Computed values

Compound & Space group & Case & Functional & Remark & Result & lab value \\
\hline
HfNb2TiO8 (hafnium niobium titanium oxide) & Cmm2 & ε_[001] = -1.5%, uniaxial & GGA-PBEsol & doubtful & average DOS within approximately ±0.4 eV of the Fermi level 0.490 states/eV per atom; spin polarization around the Fermi energy 21.21 % & - \\
Ga3B3N5As & P3m1 & biaxial ε_∥ = -0.8%, (0001) plane & r²SCAN+D4 & doubtful & average DOS within approximately ±0.4 eV of the Fermi level 0.106 states/eV per atom & - \\
NbWTe4 (niobium tungsten telluride) & P-3m1 & - & SCAN & doubtful & average DOS within approximately ±0.4 eV of the Fermi level 0.441 states/eV per atom & - \\
Ag-In-Sn compound Ag5In3Sn4 & Pmm2 & - & GGA-PBE & - & average DOS within approximately ±0.4 eV of the Fermi level 0.389 states/eV per atom & - \\
CuAu-I-type platinum manganese & - & biaxial ε_∥ = +1%, (001) plane & GGA-PBEsol & doubtful: the run may have ended in a false, metastable or unconverged electronic or spin state & average DOS within approximately ±0.4 eV of the Fermi level 0.571 states/eV per atom; largest normal-mode wavenumber at the simulation cell's Brillouin-zone center 233.9 cm-1; largest single-site spin moment (m_max) 3.486 Bohr magnetons; strain energy E_s 1.759 meV per atom; half-trace of the in-plane stress tensor (compression negative) 2.217 GPa & unstrained MnPt (tetragonal, P4/mmm): ordered moment = 4.3 μB (for Mn, 290 K) \\
HfZr6TiN8 (hafnium zirconium titanium nitride) & P2/m & ε_[010] = +1.5%, uniaxial & GGA-PBEsol & - & average DOS within approximately ±0.4 eV of the Fermi level 0.335 states/eV per atom; strain energy E_s 2.835 meV per atom; stress along the uniaxial loading direction (positive for tension) 5.349 GPa & - \\
InGaNAs & Pm & biaxial ε_∥ = +1%, (001) plane & GGA-PBE & - & average DOS within approximately ±0.4 eV of the Fermi level 0.112 states/eV per atom; strain energy E_s 1.709 meV per atom; half-trace of the in-plane stress tensor (compression negative) 1.451 GPa & - \\
Ru2Pd5Ge2Si2 & P3m1 & lattice fixed to that of Ru2Ni5Ge2Si2 & GGA-PBEsol & - & average DOS within approximately ±0.4 eV of the Fermi level 0.381 states/eV per atom & - \\
Sn2TiMo2S10 (tin titanium molybdenum sulfide) & P-3m1 & - & rVV10 & - & average DOS within approximately ±0.4 eV of the Fermi level 0.374 states/eV per atom & - \\
LiAgO & P4/mmm & - & GGA-PBEsol & - & average DOS within approximately ±0.4 eV of the Fermi level 0.127 states/eV per atom & - \\
GeSi2C2Sn & P3m1 & biaxial ε_∥ = +2.25%, (0001) plane & optB88-vdW & doubtful & average DOS within approximately ±0.4 eV of the Fermi level 0.087 states/eV per atom & - \\
Al3S4 (aluminum sulfide) & Fd-3m & [001], [110] shear strain component = +1.12% & GGA-PBEsol & - & average DOS within approximately ±0.4 eV of the Fermi level 0.232 states/eV per atom; strain energy E_s 0.192 meV per atom; shearing stress 0.327 GPa & - \\
Co-Ni-Rh-Al compound CoNi2RhAl4 & Fmm2 & - & LDA & - & average DOS within approximately ±0.4 eV of the Fermi level 0.545 states/eV per atom; spin polarization around the Fermi energy -0.02 %; largest single-site spin moment (m_max) 0.044 Bohr magnetons & - \\
HfNbTi2O8 (hafnium niobium titanium oxide) & Cmm2 & - & GGA-PBEsol & doubtful & average DOS within approximately ±0.4 eV of the Fermi level 0.346 states/eV per atom; spin polarization around the Fermi energy 37.64 % & - \\
Ti3W3Al2C4 (titanium tungsten aluminum carbide) & P3m1 & lattice fixed to that of Zr3W3Al2C4 & vdW-DF-cx & - & average DOS within approximately ±0.4 eV of the Fermi level 0.467 states/eV per atom & - \\
GaSb (gallium(III) antimonide) & Pmmn & - & GGA-PBEsol & - & average DOS within approximately ±0.4 eV of the Fermi level 0.487 states/eV per atom & - \\
NbMo3S8 (niobium molybdenum sulfide) & Imm2 & (010) plane strained biaxially by +2.4%, remaining dimensions unchanged & GFN1-xTB (tight binding) & - & average DOS within approximately ±0.4 eV of the Fermi level 0.329 states/eV per atom; strain energy E_s 11.04 meV per atom; half-trace of the in-plane stress tensor (compression negative) 3.897 GPa & - \\
Ti2PtNiSi2 (titanium platinum nickel silicide) & P2_1/m & - & GGA-PBE & - & average DOS within approximately ±0.4 eV of the Fermi level 0.508 states/eV per atom & - \\
Ta3NbCr2N6 (tantalum niobium chromium nitride) & Pm & antiferromagnetic order between adjacent (001) planes & vdW-DF-C09 & - & average DOS within approximately ±0.4 eV of the Fermi level 0.480 states/eV per atom; largest single-site spin moment (m_max) 1.425 Bohr magnetons & - \\
Ti-Mo-Co compound Ti3Mo3Co7 & R3m & biaxial ε_∥ = -0.75%, (11-20) plane & r²SCAN & - & average DOS within approximately ±0.4 eV of the Fermi level 1.263 states/eV per atom; strain energy E_s 1.966 meV per atom; half-trace of the in-plane stress tensor (compression negative) -3.463 GPa & - \\
Co3Ni2Si10 (cobalt nickel silicide) & C2/m & ε_[100] = -3%, uniaxial & r²SCAN & - & average DOS within approximately ±0.4 eV of the Fermi level 0.202 states/eV per atom; strain energy E_s 10.18 meV per atom; stress along the uniaxial loading direction (positive for tension) -8.911 GPa & - \\
magnetite (triiron tetraoxide) & Fd-3m & biaxial ε_∥ = -1.6%, (001) plane & GGA-PBEsol & doubtful & average DOS within approximately ±0.4 eV of the Fermi level 0.453 states/eV per atom & - \\
Zr2Ti4NbN7 (zirconium titanium niobium nitride) & R-3m & 3 GPa & LDA & - & average DOS within approximately ±0.4 eV of the Fermi level 0.376 states/eV per atom & - \\
Ba2LaFe3O9 (barium lanthanum iron oxide) & P-3m1 & ε_[11-20] = -1%, uniaxial & LDA & - & average DOS within approximately ±0.4 eV of the Fermi level 0.341 states/eV per atom; spin polarization around the Fermi energy -48.86 %; largest single-site spin moment (m_max) 2.585 Bohr magnetons; strain energy E_s 1.097 meV per atom; stress along the uniaxial loading direction (positive for tension) -2.924 GPa & - \\
SnCu5O6 & P3m1 & - & PBE+U & - & average DOS within approximately ±0.4 eV of the Fermi level 0.872 states/eV per atom & - \\
T2-V5B2Si & - & biaxial ε_∥ = -2%, (001) plane & r²SCAN & - & average DOS within approximately ±0.4 eV of the Fermi level 0.412 states/eV per atom; strain energy E_s 15.90 meV per atom; half-trace of the in-plane stress tensor (compression negative) -11.78 GPa & - \\
MoSiC2 & Pm & Pm chemical order, 50% hetero-pairs & r²SCAN & - & average DOS within approximately ±0.4 eV of the Fermi level 0.441 states/eV per atom; configurational energy (R3m ordering taken as zero) -0.002 meV per atom & - \\
BaFe2OS2 & Pmmn & - & SCAN & - & average DOS within approximately ±0.4 eV of the Fermi level 0.327 states/eV per atom; spin polarization around the Fermi energy -97.40 %; largest single-site spin moment (m_max) 3.475 Bohr magnetons & ordered moment = 3.17 μB (for Fe, 1.8 K, neutron powder diffraction) \\
thortveitite-type copper diarsenate & - & - & GGA-PBEsol & not the ground state & average DOS within approximately ±0.4 eV of the Fermi level 0.193 states/eV per atom; spin polarization around the Fermi energy -5.74 %; largest single-site spin moment (m_max) 0.564 Bohr magnetons & - \\
Co2GeO4 (cobalt orthogermanate) & Fd-3m & - & WC & - & average DOS within approximately ±0.4 eV of the Fermi level 0.624 states/eV per atom; spin polarization around the Fermi energy -97.50 %; largest single-site spin moment (m_max) 2.535 Bohr magnetons & ordered moment = 3.2 μB (cubic, for Co, 4.2 K) \\
Ru-Rh compound Ru5Rh & P-3m1 & biaxial ε_∥ = +2.4%, (0001) plane & GGA-PBE & - & average DOS within approximately ±0.4 eV of the Fermi level 0.980 states/eV per atom; strain energy E_s 27.41 meV per atom; half-trace of the in-plane stress tensor (compression negative) 12.84 GPa & - \\
In3Ga2AsN6 & P3m1 & - & LAK & - & average DOS within approximately ±0.4 eV of the Fermi level 0.060 states/eV per atom & - \\